DFT results

compound; symmetry; method; result; experiment
HgBO2; C2; r2SCAN+rVV10; "density 6.11 g/cm³; energy above competing phases 54 meV/atom; cohesive energy 4.88 eV/atom"; -
cubic ThRh2Pb; Fm-3m; DFT-PBEsol; formation energy -0.5 eV per atom; -
orthorhombic BeUO4; Cmcm; DFT-r2SCAN; magnetic moment 0.0 μB per atom; -
LiI·H2O; Pmma; rev-vdW-DF2; "density 3.19 g/cm³; energy above competing phases 47 meV/atom"; LiI(H2O) (phase not stated): density = 3.13 g/cm³
orthorhombic WO2Cl2; Pmc21; r2SCAN+rVV10; magnetic moment 0.0 μB per atom; -
hexagonal ZrBeB; P-6m2; DFT-PBEsol; magnetic moment 0.0 μB per atom; -
orthorhombic Cu3Te2Se; Cmcm; r2SCAN+rVV10; magnetic moment 0.0 μB per atom; -
half-Heusler ZrRuSb; -; r2SCAN+rVV10; volume 21 Å³ per atom; -
KGe5As5P2; C2/m; r2SCAN+rVV10; formation energy -0.2 eV per atom; -
ThGeTe4; Cmc21; rev-vdW-DF2; calculated band gap 0.6 eV; -
tetragonal BaAu2S2; I41/amd; DFT-r2SCAN; formation energy -1.1 eV per atom; -
Li2PtAu; I4/mmm; r2SCAN+rVV10; "highest plasma frequency of any direction 8.51 eV; difference between the highest and the lowest plasma frequency 4.02 eV"; -
LuO(OH); P21/m; DFT-HSE06; calculated least direct gap 5.64 eV; -
CsRbAu; Cmcm; r2SCAN, from the Fermi surface; mean plasma frequency 2.27 eV; -
Li3SbSe3; P213; DFT-HSE06; calculated band gap 2.4 eV; -
tetragonal Mg2Ir5SiB2; P4/mbm; a learned potential, at 300 K with vibrations, on a structure that the potential relaxed and DFT didn't; volume at 300 K with vibrations by a learned potential 12.58 Å³ per atom; volume = 12.56 Å³/atom (diffraction)
NbOIBr; C2; r2SCAN+rVV10; formation energy -1.6 eV per atom; -
tetragonal KIrPbH6; P4/nmm; DFT-r2SCAN; volume 13 Å³ per atom; -
tetragonal NbO(PO4); -; DFT-r2SCAN; "electronic permittivity 3.81; lowest optical vibration at Γ 71 cm⁻¹; highest vibration at Γ, with the longitudinal shift 1227 cm⁻¹"; -
YThSbTe; P4/mmm; r2SCAN, for the best-conducting or the mean polarisation; energy of the lowest plasmon for the best-conducting or the mean polarisation 15.52 eV; -
tetragonal AcZnAsO; P4/nmm; DFT-r2SCAN; formation energy -2.1 eV per atom; -
MgTiO3 perovskite; Pnma; r2SCAN+U; magnetic moment 0.0 μB per atom; -
TlCa2SbTe4; Cmmm; r2SCAN+rVV10; static dielectric constant 89; -
trigonal Pt3CdIn5; P3m1; DFT-r2SCAN; formation energy -0.6 eV per atom; -